Computed values

Within DFT (LDA), Cs2PtBr6 (Fm-3m) is found to have a computed smallest direct gap of 1.309 eV. Experimentally, it has an optical gap of 1.88 eV (powder).
the barium aluminum hafnium oxide BaAl2HfO6 (#123) was studied in HSE06@PBE, where its computed smallest direct gap equals 4.367 eV.
ilmenite-type lithium metatantalate was studied in PBE0@PBE, where its computed smallest direct gap equals 6.979 eV. In experiments on LiTaO3 (R3c), the smallest direct gap is 4.9 eV (298 K).
molybdenum sulfoselenide (#187) (+0.75% biaxial strain in the (0001) plane) was studied in DFT (LDA), where its computed smallest direct gap equals 1.369 eV.
the strontium titanium tin oxide SrTi2SnO6 (#225) was studied in DFT-PBE, where its computed smallest direct gap equals 1.602 eV.
alpha-cadmium(II) sulfate was studied in PBE0@PBE, where its computed smallest direct gap equals 6.286 eV.
Within DFT-PBEsol, ZrSiC2 (P63mc) is found to have a computed smallest direct gap of 0.835 eV.
Within GW (G0W0@PBE), AgNO3 (R3m) is found to have a computed smallest direct gap of 4.439 eV.